DFT results

hexagonal close-packed aluminium by DFT (PBEsol) => lattice constant a 2.817 Å, lattice parameter c 4.753 Å, theoretical density 2.744 g/cm³, mean NN distance 2.817 Å, average distance from Al to its 12 nearest neighbors 2.848 Å; vs observed: Al (Fm-3m): density 2.7 g/cm³ (cast)
PbSiAs2 [R3m] by SevenNet-0+D3(BJ) (machine-learned potential) => softest optical mode frequency at q = 0 (negative if unstable) 14.23 cm^-1
BiSbS3 [P21/m], 2D sheet, layer number N = 1 by LDA (VWN) => calculated lowest direct bandgap 1.234 eV
NbVC [P3m1], (11-20) surface, 4.5 Å film by DFT-LDA (remark: doubtful: it includes the strain energy of another functional's geometry) => specific surface energy 3.38 J m-2
CdAgLi2 [F-43m] by DFT (PBEsol) => elastic stiffness c44 33.00 GPa, Voigt-Reuss-Hill Poisson ratio ν_VRH 0.376
HfTiSi2 [R-3m], (11-20) surface, 5.7 Å film by DFT (PBE) => density of states within about 0.2 eV of the Fermi energy 0.795 states/eV per atom
AlLaH6(11-20) surface [R-3m], film thickness 6.4 Å by DFT (PBEsol) => calculated electronic band gap 2.31 eV
ZrSSe [C2/m] by r2SCAN+D3(BJ) => mean layer spacing 6.035 Å
FeB-type NiY(010) surface, film thickness 6.1 Å by DFT (PBEsol) => work function 3.54 eV
ZrSe2 (zirconium(IV) selenide) [P63/mmc], 2D sheet, layer number N = 1 by DFT-LDA => ionization energy 6.52 eV; vs observed: ZrSe2 (P-3m1): ionisation energy 6.12 eV (single crystal, (001) face, photoemission)
ordered PdGe0.5Si0.5 [Pmn21] by DFT (PBE) (remark: doubtful: it includes the strain energy of another functional's geometry) => ΔHf -0.47 eV per atom
TiSn2SiO8 [Immm] by MS2 (remark: doubtful: it includes the strain energy of another functional's geometry) => E_mix (ref. SnSiO4 and SnTiO4, both Cmmm) 17.80 meV per atom
tausonite (strontium titanium oxide), substitutional Pb impurity at the Sr site (Pb_Sr), 1 of 7 replaced by SevenNet-0 (machine-learned potential) => ΔE_sub 4.25 eV
Sb4AsTe4Br, neutral Te vacancy (V_Te) (site 1 of 4) in a sheet, cell size N_atoms = 20 by DFT (PBEsol) => thickness between the outermost atoms 7.542 Å, mean outward relaxation of the nearest neighbours around the defect -0.242 Å, maximum atomic displacement in the host lattice 0.629 Å
ordered Sr3Al0.5In0.5N3 [P-6] by PBE+D3(BJ) (remark: doubtful: it includes the strain energy of another functional's geometry) => ΔHf -0.69 eV per atom
ordered TaWGe0.5Si3.5 [Cm] by r2SCAN meta-GGA => lattice constant a 8.008 Å, cell length b 4.607 Å, lattice parameter c 9.191 Å
SnGe [R-3m], (0001) surface, 7.1 Å film, hydrogen-capped by rVV10 (remark: doubtful: the gap is so narrow that the bands may be crossed or inverted) => calculated electronic band gap 0.05 eV
HfZn2GeO6 [R3] by PBE0 => calculated electronic band gap 5.38 eV
GaSb (gallium(III) antimonide), substitutional Cd impurity at the Ga site (Cd_Ga), 12.5% Cd-doped by DFT (PBE) (remark: doubtful) => net spin magnetisation per cell 0.000 μB, highest spin moment of any atom 0.000 μB
CuPt-ordered InAlP2 [R3m] by DFT (PBE) => ΔHf -0.41 eV per atom
ordered Sn0.375Si0.125Ge0.5 [R3] by GFN1-xTB (tight binding) => volume per atom 23.8 Å³ per atom
Sr2Ni2SiGe [Pmm2], Fe substituting for Ni (next to 2 Ge and 1 Si), 12.5% Fe by DFT (PBEsol) => density of states within about 0.4 eV of the Fermi energy 0.802 states/eV per atom, spin polarization around the Fermi energy -0.07 %, net spin magnetisation per cell 1.407 μB, highest spin moment of any atom 1.832 μB
WMoSi4 [C2/m], (100) surface, 11.7 Å film by DFT (PBEsol) => work function 4.49 eV
BN (boron nitride) [Fmm2], 2D sheet, layer number N = 1 by revPBE => calculated lowest direct bandgap 4.679 eV; vs observed: BN (hexagonal (layered), P63/mmc): smallest direct gap 6.42 eV (film, 300 K, photocurrent excitation spectroscopy)